PBE0@PBE run on ordered MgSe0.4Te0.6(100) slab [C2/m], film thickness 13.7 Å finished: calculated bandgap = 2.64 eV
optB88-vdW run on Pd (palladium), (110) face, film thickness 9.6 Å finished: calculated bandgap = 0.00 eV [observed: bulk Pd (Fm-3m): band gap = 0 eV (a metal, no gap)]
hybrid DFT (HSE06) run on InGa2As3 [I-4m2] finished: calculated bandgap = 0.58 eV
DFT-PBE run on CoNiSi2 [Pmn21], (100) surface, 9.5 Å film finished: calculated bandgap = 0.00 eV
WC run on rhombohedral perovskite lanthanum aluminium oxide finished: calculated bandgap = 3.95 eV [observed: band gap = 5.6 eV (single crystal, optical measurement)]
HSE06@PBE run on ordered PbSe0.5Te0.5(110) slab [P4mm], film thickness 6.3 Å finished: calculated bandgap = 1.47 eV [observed: bulk PbSe0.5Te0.5 (alloy, Fm-3m): band gap = 0.3 eV (300 K, optical gap)]
HSEsol run on vacancy-ordered double perovskite rubidium hexachloropalladate(IV), (111) face, film thickness 17.1 Å finished: calculated bandgap = 2.44 eV
PBE+D3(BJ) run on rutile tin(IV) oxide(100) slab, film thickness 9.6 Å finished: calculated bandgap = 1.46 eV [observed: bulk SnO2 (rutile, P42/mnm): band gap = 3.5 eV]
DFT-PBEsol run on ordered PtS0.5Te0.5 [P2_1/m] finished: calculated bandgap = 0.00 eV
HSE06@PBE run on theta-aluminum(III) oxide(100) slab, film thickness 5.7 Å finished: calculated bandgap = 6.04 eV [observed: bulk Al2O3 (θ, C2/m): band gap = 7.4 eV]
DFT-PBEsol run on CaCdS2O8(010) slab [Amm2], film thickness 6.9 Å finished: calculated bandgap = 3.85 eV
DFT (LDA) run on Co (cobalt metal) [Cmcm] finished: calculated bandgap = 0.00 eV [observed: Co (phase not stated): band gap = 0 eV (a metal, no gap)]
DFT (LDA) run on TaHfSe4 [P2/m], 2D sheet, number of layers: 1 finished: calculated bandgap = 0.00 eV
HSE06@PBE run on rock-salt PbSe [Fm-3m] finished: calculated bandgap = 0.43 eV [observed: band gap = 0.27 eV (halite)]
hybrid DFT (HSE06) run on BAlN2(11-20) slab [P3m1], film thickness 4.3 Å finished: calculated bandgap = 3.10 eV
DFT (r2SCAN) run on Rb2CaH4, (001)-oriented film, ~15 Å thick finished: calculated bandgap = 3.69 eV
revPBE run on 3R-calcium disilicide finished: calculated bandgap = 0.00 eV [observed: band gap = 0 eV (3-layer polytype, metallic, no gap)]
DFT-PBE run on YSc2GaN4 [Pmm2] finished: calculated bandgap = 0.62 eV
DFT (r2SCAN) run on TiSiO4 [P21] finished: calculated bandgap = 4.61 eV
hybrid DFT (HSE06) run on alpha-cristobalite silicon(IV) oxide(001) slab [P4_12_12], film thickness 7.1 Å finished: calculated bandgap = 5.26 eV [observed: bulk SiO2 (phase not stated): band gap = 9.0 eV (indirect)]
DFT-PBEsol run on hexagonal diamond elemental silicon(0001) slab, film thickness: 9.5 Å, termination: H finished: calculated bandgap = 0.76 eV [observed: bulk Si (4-layer polytype, P63/mmc): band gap = 1.2 eV (optical transmission)]
optB88-vdW run on Ga3PAsSb [P3m1] finished: calculated bandgap = 0.00 eV
HSE06@PBE run on HfHgO3 [R32] finished: calculated bandgap = 1.60 eV
DFT-PBEsol run on Ag2AlGaO4 [P2/m] finished: calculated bandgap = 1.09 eV